DFT results

We ran PBE on monoclinic WIr3O8 (P2/m, #10) and found that its density of states within about 0.4 eV of the Fermi level is 0.508 states/eV per atom. When hexagonal Ni2SSe (P-6m2, #187) is calculated with PET-OMat-S (machine-learned potential), the shear modulus (Hill average) is 16.27 GPa, the Young's modulus (Hill average) is 46.67 GPa, the elastic constant C11 is 154.4 GPa, the elastic constant C12 is 107.4 GPa, the elastic constant C13 is 95.60 GPa and the elastic constant C33 is 161.0 GPa. We ran PBEsol on rhombohedral NaLiTa2O6 (R3, #146) and found that its mean electron effective mass is 2.48 electron masses. We ran PBE on MnCoAlSi (F-43m) (remark: doubtful) and found that its density of states within about 0.2 eV of the Fermi level is 0.724 states/eV per atom. We ran RPBE+D3 on the (010) surface of Ga3PAs2 (Imm2) (17.8 Å film) and found that its theoretical smallest direct gap is 1.090 eV. We ran optB88-vdW on the (010) surface of Sc4AlInN6 (Pmmn) (9.4 Å film) and found that its electron affinity is 2.67 eV. When rhombohedral Ag2Cu2Al(11-20) (R3m, #160) (d_slab = 5.6 Å) is calculated with r²SCAN (remark: doubtful), the density of states within about 0.2 eV of the Fermi level is 0.362 states/eV per atom. When rhombohedral Ga3AlAs4(11-20) (R3m, #160) (d_slab = 6.0 Å) is calculated with LDA, the ionization potential is 5.15 eV. When B substituting for C in ZrNbCN (R3m) (25% B) is calculated with PBEsol, the lattice constant a is 3.198 Å, the lattice constant c is 15.75 Å, the mean distance from the doped site to its 6 nearest neighbours is 2.271 Å and the change in volume per atom is 1.216 %. We ran revPBE+D3(BJ) on orthorhombic Li4Ag4SO3 (Imm2, #44) and found that its hole mass (harmonic mean over directions) is 1.533 m_e. When a sheet of W3S5Se (Cm) (2 layers) is calculated with HSE06, the theoretical band gap is 1.93 eV. We ran PBEsol on orthorhombic PdSn(0 1 0) (d_slab = 7.9 Å) and found that its surface energy is 1.25 J/m². We ran PBE on cubic Ba2ZnMoO6(1 1 0) (Fm-3m, #225) (d_slab = 8.7 Å) and found that its ionization potential is 5.43 eV. When a neutral O vacancy (next to 1 Si) in tetragonal Zr2GeSiO8 (I-4, #82) (relative to the pure elements, supercell of 24 atoms) is calculated with RPBE (remark: doubtful: it includes the strain energy of another functional's geometry), the formation energy is 5.16 eV. When neutral antisite Li on the Hg sublattice in hexagonal NaLiHg (P-6m2, #187) (36-atom simulation cell) is calculated with LAK, the density of states within about 0.4 eV of the Fermi level is 0.416 states/eV per atom. We ran r²SCAN on trigonal In2AsP (P3m1, #156) and found that its lattice constant a is 4.238 Å, its lattice constant c is 6.966 Å, its density is 5.143 g/cm³, its mean distance to the nearest neighbour is 2.583 Å and its shortest distance between two atoms is 2.566 Å. When cubic PdAl2(3 1 1) (Fm-3m, #225) (d_slab = 8.9 Å) is calculated with PET-MAD-S 1.6 (machine-learned potential), the surface energy is 1.69 J/m². When Ga substituting for Ge in trigonal MgGeN2 (P3m1, #156) (+1.6% biaxial strain in the (0001) plane (indexed on the ordered cell), 25% Ga doping) is calculated with PBE, the theoretical widest gap near the Fermi level is 0.568 eV and the theoretical gap between filled and empty levels is 0.000 eV. Experiment gives MgGeN2 (Pna21) a band gap of 4.28 eV (film, optical transmittance). When rhombohedral AgCuAl2 (R3m, #160) is calculated with SevenNet-0 (machine-learned potential), the bulk modulus is 107 GPa. We ran PET-OMat-S (machine-learned potential) on orthorhombic FeCoN(1 0 0) (Pmn21, #31) (d_slab = 5.6 Å) and found that its surface energy is 1.62 J/m². We ran r²SCAN on tetragonal TiMoN(1 0 0) (I-4m2, #119) (d_slab = 6.4 Å) and found that its density of states within about 0.2 eV of the Fermi level is 0.776 states/eV per atom. We ran r²SCAN on tetragonal YScInN3(1 1 0) (I4mm, #107) (d_slab = 7.0 Å) and found that its electron affinity is 2.60 eV. We ran revPBE on NiAs-type NiTe(10-10) (d_slab = 13.8 Å) and found that its theoretical band gap is 0.00 eV. We ran PBEsol on Pt substituting for Co in NbCo2 (Fd-3m) (1 in 16) and found that its density of states within about 0.4 eV of the Fermi level is 1.499 states/eV per atom. We ran PBEsol on a (100)-oriented slab of TiNbO4 (thickness ≈ 10 Å, indexed as {110} in the underlying tetragonal cell, S substituted for the outermost O) and found that its density of states within about 0.2 eV of the Fermi level is 0.520 states/eV per atom, its spin polarisation near the Fermi level is 18.38 % and its largest spin moment on one atom is 0.529 μB. We ran rev-vdW-DF2 on a sheet of BaPbSn2F8 (C2/m) (1 layer) and found that its ionization potential is 6.25 eV. We ran MACE-MPA-0+D3(BJ) (machine-learned potential) on tetragonal BaCaHfSnO6 (I-4, #82) (remark: doubtful: the cell and its end members may not have kept one structure) and found that its energy of mixing from BaCaHf2O6 and BaCaSn2O6 in the I-42m structure is -13.05 meV/atom. We ran vdW-DF-C09 on trigonal InBPAs(11-20) (P3m1, #156) (d_slab = 5.6 Å) and found that its ionization potential is 4.96 eV. We ran PBE on β-Si3N4(0001) (P63/m, #176) (d_slab = 4.4 Å) and found that its theoretical smallest direct gap is 1.365 eV. Experimentally, bulk Si3N4 (cubic spinel, Fd-3m) has a band gap of 4.8 eV (powder, soft X-ray absorption and emission spectroscopy). When tetragonal Ga2InPAs2 (I-4m2, #119) is calculated with PBEsol, the lattice constant a is 4.039 Å, the lattice constant c is 17.28 Å, the density is 5.126 g/cm³, the mean distance to the nearest neighbour is 2.451 Å and the shortest distance between two atoms is 2.403 Å. When neutral antisite Al on the Ga sublattice in monoclinic La2GaAlO6 (C2/m, #12) (40-atom simulation cell) is calculated with LDA, the theoretical widest gap near the Fermi level is 3.837 eV and the theoretical gap between filled and empty levels is 3.837 eV. When cubic Rb2CrF6 (Fm-3m, #225) is calculated with PBEsol (remark: doubtful), the density of states within about 0.4 eV of the Fermi level is 0.425 states/eV per atom and the spin polarisation near the Fermi level is 100 %.